Calculations on W₃ZrC₂ [P6₃/mmc, no. 194] with GGA-PBE yield a density of states within about 0.4 eV of the Fermi energy of 0.702 states/eV per atom. With LAK, we obtain for TaTiC₂ [P2/m, no. 10] a density of states within about 0.4 eV of the Fermi energy of 0.267 states/eV per atom. Calculations on MoTiCrN₃ [P3m1, no. 156] with GGA-PBE (remark: doubtful) yield a density of states within about 0.4 eV of the Fermi energy of 0.810 states/eV per atom. With GGA-PBE, we obtain for tetragonal bilayer strontium ruthenate a density of states within about 0.4 eV of the Fermi energy of 0.388 states/eV per atom and a spin polarisation near the Fermi level of -28.69 %. With PBE+U, we obtain for Ta₂RuTiPb₄O₁₂ [I4/mmm, no. 139] a density of states within about 0.4 eV of the Fermi energy of 0.086 states/eV per atom. Calculations on Mn₂Sc [P6₃/mmc, no. 194] (at the lattice parameters of TaMn₂) with GGA-PBE yield a density of states within about 0.4 eV of the Fermi energy of 1.084 states/eV per atom. With PW91, we obtain for Nb₄CAs₃ [P3m1, no. 156] a density of states within about 0.4 eV of the Fermi energy of 0.527 states/eV per atom. With GGA-PBEsol, we obtain for GaFe₂Mn [I4/mmm, no. 139] (+1.5% (001) biaxial strain) a density of states within about 0.4 eV of the Fermi energy of 0.879 states/eV per atom, a maximum atom-resolved spin moment of 2.311 Bohr magnetons and a mean in-plane stress (negative in compression) of 5.010 GPa. Calculations on NbIr₂RuO₈ [Cmm2, no. 35] (uniaxial strain ε = -0.8% along [001]) with vdW-DF-cx yield a density of states within about 0.4 eV of the Fermi energy of 0.443 states/eV per atom and a maximum atom-resolved spin moment of 0.000 Bohr magnetons. With LAK, we obtain for Ruddlesden–Popper V₂Sr₃O₇ (remark: doubtful) a density of states within about 0.4 eV of the Fermi energy of 0.280 states/eV per atom and a spin polarisation near the Fermi level of 99.10 %. With WC, we obtain for GaFe₃B [Pm3̄m, no. 221] (↑↓↑↓ spin stacking of (111) planes) a density of states within about 0.4 eV of the Fermi energy of 1.044 states/eV per atom and a maximum atom-resolved spin moment of 1.283 Bohr magnetons. With WC, we obtain for Al₇NiPt₂Ru₄ [P4mm, no. 99] (ε = -2.4% along [110], all other strain components zero) a density of states within about 0.4 eV of the Fermi energy of 0.440 states/eV per atom. With SCAN, we obtain for Ti₃Hf₄N₇ [C2/m, no. 12] (ε = +2% along [010], all other strain components zero) a density of states within about 0.4 eV of the Fermi energy of 0.382 states/eV per atom. With DFT-LDA, we obtain for Pt4S3Se5 [P3m1] (P3m1 order with 38% unlike pairs) a density of states within about 0.4 eV of the Fermi energy of 0.242 states/eV per atom. Calculations on Hf2ZrNbS8 [P-3m1] (-1% biaxial strain in the (0001) plane) with PBE+D3(BJ) yield a density of states within about 0.4 eV of the Fermi energy of 0.208 states/eV per atom, a strain energy of 2.449 meV/atom and a mean in-plane stress (negative in compression) of -1.789 GPa. Calculations on L10 FePt [P4/mmm, no. 123] with WC (remark: not the ground state) yield a density of states within about 0.4 eV of the Fermi energy of 1.054 states/eV per atom and a maximum atom-resolved spin moment of 2.837 Bohr magnetons. Experimentally, it has an ordered moment of 2.8 μB (for Fe, by neutron diffraction, on a bulk sample). Calculations on MoTaTi₂Se₈ [Pmm2, no. 25] (-1.2% (010) biaxial strain) with r²SCAN+rVV10 yield a density of states within about 0.4 eV of the Fermi energy of 0.434 states/eV per atom. With rSCAN, we obtain for Bi₂Ag [P2₁/m, no. 11] a density of states within about 0.4 eV of the Fermi energy of 0.378 states/eV per atom. With DFT-LDA, we obtain for Mo₆C₅ [C2/m, no. 12] a density of states within about 0.4 eV of the Fermi energy of 0.574 states/eV per atom. With GGA-PBEsol, we obtain for TaPt7Si8 [Pm] a density of states within about 0.4 eV of the Fermi energy of 0.304 states/eV per atom. Calculations on Ti₈N₅ [P4̄m2, no. 115] with DFT-LDA yield a density of states within about 0.4 eV of the Fermi energy of 0.578 states/eV per atom. Calculations on FeAgBaAs₂ [F222, no. 22] with RPBE yield a density of states within about 0.4 eV of the Fermi energy of 0.387 states/eV per atom and a maximum atom-resolved spin moment of 3.065 Bohr magnetons. With GGA-PBE, we obtain for ReMo₂WS₈ [Pmm2, no. 25] (uniaxial strain ε = +2.4% along [010]) a density of states within about 0.4 eV of the Fermi energy of 0.236 states/eV per atom. Calculations on V₂H (divanadium hydride) [I4₁/amd, no. 141] (-3% equibiaxial strain in (001), other strain components zero) with r2SCAN meta-GGA yield a density of states within about 0.4 eV of the Fermi energy of 0.621 states/eV per atom and a mean in-plane stress (negative in compression) of -16.72 GPa.